First-principles data

As2In3P (Imm2, No. 44) by r2SCAN0 → calculated band gap 1.43 eV [lab value: As2In3P (alloy, F-43m): band gap = 0.7 eV (0 K, transmission edge and photoluminescence)]
CuSn4 (Ccce) by HSE → calculated band gap 0.00 eV
pyrite-type GeN2 by HSE → calculated band gap 3.96 eV
ordered AgGaSe1.5Te0.5 (C2, No. 5) by r²SCAN → calculated band gap 0.80 eV
Lu2OY2 (P4/mmm, No. 123) by AM05 → calculated band gap 0.00 eV
GePbTe4 (I422, No. 97), (001) in-plane biaxial strain of +1% by OFR2 → calculated band gap 0.00 eV
PtSSe5Sn2 (P3m1, No. 156) by B3LYP → calculated band gap 1.14 eV
Au2RhSc (P4/mmm, No. 123) by BEEF-vdW → calculated band gap 0.00 eV
Be5Pt (F-43m, No. 216), applied [001]–[110] shear of +1.12% by GGA-PBEsol (remark: doubtful: the gap is so narrow that the bands may be crossed or inverted) → calculated band gap 0.10 eV
ordered GaP0.4As0.4Sb0.2 (Imm2, No. 44), in the In5P2As2Sb lattice by rev-vdW-DF2 → calculated band gap 0.00 eV
Ni6Rh3ScY2 (C2/m, No. 12) by GAM → calculated band gap 0.00 eV
As2BaSb (C2/m, No. 12) by HSE → calculated band gap 0.72 eV